DFT results

| Compound | Space group | Case | Theory | Remark | Result | lab value |
|---|---|---|---|---|---|---|
| NbSrNO2 | P4mm | on the lattice of BaNbNO2 | DD-RSH-CAM | - | theoretical bandgap 3.85 eV | unstrained NbSrNO2 (perovskite, I4/mcm): band gap = 1.8 eV (powder, UV-vis diffuse reflectance spectroscopy) |
| Ni5Sb (nickel antimonide) | Cmmm | - | PET-OMat-S (machine-learned potential) | without LO-TO splitting | highest Γ-point phonon frequency 260 cm-1 | - |